[GGA-PBE] ordered Si1.5Ge0.5C (Pmm2), neutral V_C center (site 2 of 3), 24-site supercell: N(E) within ~0.4 eV of E_F = 0.175 states/eV per atom
[GGA-PBEsol] NaBaCeAsO6 (F-43m), neutral Na_Ce center, 40-site supercell (remark: doubtful: the moment doesn't fit the electron count, so bands are partly filled on this k-mesh): total spin moment m_s of the cell = 2.334 Bohr magnetons, largest single-site spin moment (m_max) = 0.200 Bohr magnetons
[LDA] In4GaB3Al2Sb10 (C2) (remark: doubtful: it includes the strain energy of another functional's geometry): heat of formation = 0.16 eV per atom
[revTPSS] monoclinic ZrO2, Ti_Zr center, 1 of 8 replaced: theoretical largest spacing between adjacent energy levels near the Fermi level = 3.176 eV, theoretical electronic gap between occupied and empty levels = 3.176 eV; vs measured: undoped ZrO2 (P21/c): band gap = 5.5 eV
[SCAN] InSe (Pnnm): theoretical smallest direct gap = 1.452 eV; vs measured: InSe (rhombohedral, R3m): smallest direct gap = 1.35 eV
[HSE06@PBE] InTe (P-6m2), isolated sheet, 1L: electron affinity = 3.58 eV
[GGA-PBEsol] CoZrP2 (P4/nmm), Hf_Zr center, 25% Hf-doped: N(E) within ~0.4 eV of E_F = 0.628 states/eV per atom
[GGA-PBE] Hf2Sn2Se4Te3S, sheet (remark: doubtful): work function Φ = 5.41 eV